Simulation summary

[DFT (PBEsol)] SnSiO4 in Cmmm, -0.5% biaxial strain in the (001) plane: minimum optical phonon frequency ω_min at the Γ point (imaginary modes negative) = 131.1 cm⁻¹
[PET-OMat-S (machine-learned potential)] B27 titanium monosilicide, +0.5% [010] uniaxial strain: minimum optical phonon frequency ω_min at the Γ point (imaginary modes negative) = 168.0 cm⁻¹
[SevenNet-l3i5 (machine-learned potential)] ScYN2 in P4/mmm, cell parameters taken from ScInN2: minimum optical phonon frequency ω_min at the Γ point (imaginary modes negative) = 166.0 cm⁻¹
[SevenNet-l3i5 (machine-learned potential)] AgCdO2 in R-3m: minimum optical phonon frequency ω_min at the Γ point (imaginary modes negative) = -112.5 cm⁻¹
[PET-MAD-S 1.6 (machine-learned potential)] ordered Nb0.5Ta0.5Ge in P4/mmm: minimum optical phonon frequency ω_min at the Γ point (imaginary modes negative) = -67.86 cm⁻¹
[PBE+D3(BJ)] Mo2Se3Te in P3m1, -3% biaxial strain in the (0001) plane: minimum optical phonon frequency ω_min at the Γ point (imaginary modes negative) = 32.09 cm⁻¹
[GFN1-xTB (tight binding)] Si6Ge5Sn in Cm: minimum optical phonon frequency ω_min at the Γ point (imaginary modes negative) = 38.95 cm⁻¹
[PET-MAD-S 1.6+D3(BJ) (machine-learned potential)] ordered Sc0.5In0.5N in R-3m, +2.4% [1-100] uniaxial strain: minimum optical phonon frequency ω_min at the Γ point (imaginary modes negative) = 149.0 cm⁻¹
[DFT (PBEsol)] zinc silicon nitride (ZnSiN2) in P3m1, under uniaxial strain of +1.6% in the [1-100] direction, other dimensions fixed: minimum optical phonon frequency ω_min at the Γ point (imaginary modes negative) = 161.8 cm⁻¹
[DFT (PBE)] ordered Hg0.25Cd0.75S in P3m1, cell parameters taken from HgZn3S4: minimum optical phonon frequency ω_min at the Γ point (imaginary modes negative) = -29.66 cm⁻¹
[rVV10] VBN2 in P-6m2 (remark: not the ground state): minimum optical phonon frequency ω_min at the Γ point (imaginary modes negative) = -286.0 cm⁻¹
[PET-MAD-S 1.6 (machine-learned potential)] Zr3Si3N8 in Pm: minimum optical phonon frequency ω_min at the Γ point (imaginary modes negative) = 64.88 cm⁻¹
[DFT (r2SCAN)] AlB2-type hafnium diboride, -3% [0001] uniaxial strain: minimum optical phonon frequency ω_min at the Γ point (imaginary modes negative) = 467.1 cm⁻¹
[PET-OMAD-S (machine-learned potential)] Ga2AlBAs4 in P3m1, under uniaxial strain of -4.5% in the [1-100] direction, other dimensions fixed: minimum optical phonon frequency ω_min at the Γ point (imaginary modes negative) = 43.37 cm⁻¹
[DFT (PBEsol)] RbBe2BO3F2 in R32, cell parameters taken from KBe2BO3F2: minimum optical phonon frequency ω_min at the Γ point (imaginary modes negative) = 76.56 cm⁻¹, average ε∞ = 2.318, n_avg (long-wavelength limit, mean over directions) = 1.522, Δn (ne − no) = -0.081 [measured: unstrained RbBe2BO3F2 (R32): size of the birefringence = 0.078 (at 400 nm)]
[Tersoff (force field)] CSi3 in P3m1: minimum optical phonon frequency ω_min at the Γ point (imaginary modes negative) = 201.2 cm⁻¹